LDA predicts that the zinc gallium silicide ZnGa3Si4 in #44 (on the lattice of ZnGa3Al4) has a near-Fermi-level density of states (DOS, window half-width ≈ 0.2 eV) of 0.389 states/eV per atom. SCAN+rVV10 gives ScZr2PdCu2Al3 in #38 a near-Fermi-level density of states (DOS, window half-width ≈ 0.2 eV) of 0.633 states/eV per atom. HSEsol+SOC gives MoSiC2 in #186 a near-Fermi-level density of states (DOS, window half-width ≈ 0.2 eV) of 0.217 states/eV per atom. r2SCAN+SOC predicts that L10 FePt in P4/mmm (+2% uniaxial strain along [100]) has a near-Fermi-level density of states (DOS, window half-width ≈ 0.2 eV) of 0.648 states/eV per atom, a maximum local spin moment of 3.265 μ_B and a maximum on-site orbital magnetic moment (absolute value) of 0.061 μ_B. Measurements on FePt (P4/mmm) find an ordered moment of 2.8 μB (for Fe, by neutron diffraction, on a bulk sample). HSE06 predicts that LaRu2Cu2C in P4/mmm has a near-Fermi-level density of states (DOS, window half-width ≈ 0.2 eV) of 0.593 states/eV per atom. rVV10 gives intermetallic WNi6Sn in #123 a near-Fermi-level density of states (DOS, window half-width ≈ 0.2 eV) of 1.033 states/eV per atom. MS2 predicts that intermetallic ZnLa2 in #15 (on the lattice of MgLa2) has a near-Fermi-level density of states (DOS, window half-width ≈ 0.2 eV) of 1.211 states/eV per atom. mBEEF gives intermetallic HfRu2In in #123 a near-Fermi-level density of states (DOS, window half-width ≈ 0.2 eV) of 0.507 states/eV per atom and an average electron speed at the Fermi level of 4.616 10⁵ m/s. r2SCAN predicts that the copper tin antimonide CuSnSb2 in #65 has a near-Fermi-level density of states (DOS, window half-width ≈ 0.2 eV) of 0.483 states/eV per atom. HSE06 gives LaPd4Au in Cmmm (on the lattice of LaPd4Cu) a near-Fermi-level density of states (DOS, window half-width ≈ 0.2 eV) of 0.223 states/eV per atom. rSCAN gives the tantalum molybdenum arsenide TaMoAs2 in #44 (+2% biaxial strain in the (100) plane, other dimensions held) a near-Fermi-level density of states (DOS, window half-width ≈ 0.2 eV) of 0.361 states/eV per atom, an average electron speed at the Fermi level of 4.597 10⁵ m/s, an E(ε) − E(0) of 16.78 meV atom⁻¹ and an avg. in-plane stress (+ = tension) of 7.810 GPa. PBEsol predicts that intermetallic V3Cu in #65 has a near-Fermi-level density of states (DOS, window half-width ≈ 0.2 eV) of 0.910 states/eV per atom, an average electron speed at the Fermi level of 3.273 10⁵ m/s, a shear modulus (VRH average) of 58.14 GPa, a Hill-averaged Young's modulus of 158.2 GPa, a ν_VRH of 0.360 and a polycrystalline longitudinal sound velocity of 6.090 km/s. PBEsol gives SnSbAs2 in #8 a near-Fermi-level density of states (DOS, window half-width ≈ 0.2 eV) of 0.456 states/eV per atom, an average electron speed at the Fermi level of 9.212 10⁵ m/s, a shear modulus (VRH average) of 24.71 GPa, a Hill-averaged Young's modulus of 64.78 GPa, a ħω_p (directional average) of 7.715 eV and a (ρλ)_avg over directions of 10.45 10⁻¹⁶ Ω m². LDA+SOC predicts that NbTa4Mo in P3m1 has a near-Fermi-level density of states (DOS, window half-width ≈ 0.2 eV) of 1.189 states/eV per atom. rSCAN gives BaAu2Ga2 in I4/mmm a near-Fermi-level density of states (DOS, window half-width ≈ 0.2 eV) of 0.532 states/eV per atom. PBEsol gives BaCa2Mg in P4/mmm a near-Fermi-level density of states (DOS, window half-width ≈ 0.2 eV) of 1.364 states/eV per atom, an average electron speed at the Fermi level of 2.541 10⁵ m/s, a shear modulus (VRH average) of 9.22 GPa, a Hill-averaged Young's modulus of 23.22 GPa, an elastic modulus C11 of 27.73 GPa and an elastic modulus C12 of 3.97 GPa. LDA predicts that intermetallic Pd2AgSn in #225 has a near-Fermi-level density of states (DOS, window half-width ≈ 0.2 eV) of 0.396 states/eV per atom and an average electron speed at the Fermi level of 9.102 10⁵ m/s. optB88-vdW predicts that AuGeAs2 in #12 has a near-Fermi-level density of states (DOS, window half-width ≈ 0.2 eV) of 0.361 states/eV per atom and an average electron speed at the Fermi level of 8.560 10⁵ m/s. AM05 gives NbCuAl in P4/nmm a near-Fermi-level density of states (DOS, window half-width ≈ 0.2 eV) of 0.561 states/eV per atom. r2SCAN+SOC predicts that intermetallic Co4Zn in #87 (at 16 GPa) has a near-Fermi-level density of states (DOS, window half-width ≈ 0.2 eV) of 0.703 states/eV per atom, a maximum local spin moment of 1.742 μ_B and a maximum on-site orbital magnetic moment (absolute value) of 0.067 μ_B. HSE06 predicts that intermetallic ScAg4Al in #216 (on the lattice of ScCu4Al) has a near-Fermi-level density of states (DOS, window half-width ≈ 0.2 eV) of 0.116 states/eV per atom. LDA gives ScW2Si2 in P4/mbm a near-Fermi-level density of states (DOS, window half-width ≈ 0.2 eV) of 0.569 states/eV per atom. HSEsol gives intermetallic Ti2ZnSn in #123 a near-Fermi-level density of states (DOS, window half-width ≈ 0.2 eV) of 0.458 states/eV per atom, an average electron speed at the Fermi level of 5.490 10⁵ m/s, a shear modulus (VRH average) of 79.98 GPa, a Hill-averaged Young's modulus of 198.3 GPa, an elastic modulus C11 of 199.1 GPa and an elastic modulus C12 of 89.91 GPa. HISS gives intermetallic PtAgCuAl3 in #25 a near-Fermi-level density of states (DOS, window half-width ≈ 0.2 eV) of 0.302 states/eV per atom.